Simulation summary

Formula, Space group, Case, Method, Remark, Result, observed
YbFe2Ge2, I4/mmm, "Zn substituting for Ge, 1 in 10", r²SCAN, -, cell parameter a 3.877 angstrom; lattice parameter c 11.02 angstrom; average bond length at the dopant site (5 nearest neighbors) 2.463 angstrom; volume change per atom -0.189 %, -
tetragonal NpRu2Si2, #139, -, SevenNet-0 (machine-learned potential), -, atomic volume 16.7 Å³/atom, volume = 16.33 Å³/atom (diffraction)
orthorhombic Tl2Fe3S4, #72, "Zn_Tl, 25% Zn substitution", DFT-LDA, -, density of electronic states g(E) within roughly 0.4 eV on either side of the Fermi level 0.751 states/eV per atom; total magnetic moment per cell 0.000 Bohr magnetons; highest spin magnetic moment among all atomic sites 0.000 Bohr magnetons, -
CoB, I41/amd, "(110) surface, 6.2 Å film", r2SCAN+rVV10, -, density of electronic states g(E) within roughly 0.2 eV on either side of the Fermi level 0.620 states/eV per atom, -
MgZn2-type BaMg2 (10-10) surface, -, 17.0 Å thick layer, DFT-LDA, doubtful: it includes the strain energy of another functional's geometry, surface energy γ 0.72 J m-2, -
orthorhombic gallium(III) arsenate (110) surface, #20, 10.0 Å thick layer, r²SCAN, -, VBM depth below vacuum 8.39 eV, -
body-centered cubic vanadium metal, -, "Ti_V, on 1 of 32 sublattice sites", r²SCAN, -, cell parameter a 2.991 angstrom; average bond length at the dopant site (8 nearest neighbors) 2.652 angstrom; volume change per atom 0.801 %, -
tetragonal Zr2FeIn (110) surface, #123, 4.4 Å thick layer, HSE, doubtful: it includes the strain energy of another functional's geometry, surface energy γ 1.45 J m-2, -